orthorhombic W2CoPt (No. 25) (under 2 GPa) was studied in PBEsol, where its electronic DOS in a window of about ±0.2 eV centered on the Fermi energy equals 0.560 states/eV per atom and its average v_F equals 4.489 10⁵ m/s.
beta-titanium tribromide (+1.2% (0001) biaxial strain) was studied in LDA (remark: doubtful), where its electronic DOS in a window of about ±0.2 eV centered on the Fermi energy equals 0.579 states/eV per atom and its spin polarization near E_F equals 35.07 %.
Experiment gives unstrained CoNi3 (alloy, Fm-3m) an ordered moment of 1.9 μB (for Co, neutron diffuse scattering). rhombohedral CoNi3 (No. 166) ((0001)-plane biaxial strain: +3%, cell clamped out of plane) was studied in PBEsol, where its electronic DOS in a window of about ±0.2 eV centered on the Fermi energy equals 1.357 states/eV per atom, its average v_F equals 2.718 10⁵ m/s, its spin polarization near E_F equals -75.41 %, its largest atomic spin magnetic moment equals 1.760 Bohr magnetons, its strain energy equals 30.69 meV/atom and its average in-plane stress (σ_xx + σ_yy)/2 (tensile > 0) equals 14.17 GPa.
hexagonal NbP (niobium phosphide) (No. 187) was studied in r²SCAN, where its electronic DOS in a window of about ±0.2 eV centered on the Fermi energy equals 0.227 states/eV per atom, its G_H equals 118.7 GPa, its Hill-averaged Young's modulus equals 295.2 GPa, its C11 equals 276.8 GPa, its C12 equals 113.4 GPa and its C13 equals 145.0 GPa.
Within PBEsol, cubic LaRh2 (No. 227) (fixed YRh2 cell) (remark: doubtful) is found to have an electronic DOS in a window of about ±0.2 eV centered on the Fermi energy of 0.447 states/eV per atom.
A sheet of VSSe (on the lattice of TiSSe) was studied in LDA (remark: doubtful), where its electronic DOS in a window of about ±0.2 eV centered on the Fermi energy equals 0.519 states/eV per atom and its spin polarization near E_F equals 19.51 %.
trigonal TaWSSe3 (No. 156) (uniaxial [11-20] strain of -4.5%) was studied in PBE+D3(BJ), where its electronic DOS in a window of about ±0.2 eV centered on the Fermi energy equals 0.493 states/eV per atom, its strain energy equals 24.14 meV/atom and its uniaxial stress (+ tensile, − compressive) equals -8.198 GPa.
tetragonal TiIr2Al (No. 123) was studied in PBEsol, where its electronic DOS in a window of about ±0.2 eV centered on the Fermi energy equals 0.393 states/eV per atom and its average v_F equals 5.068 10⁵ m/s.